Benchmark for C6H18CoHgN4S5Sb2 (P-1)

Volume
- calculated, r2SCAN+rVV10: 11.55 Å³/atom
- experiment: 11.86 Å³/atom (296 K, diffraction)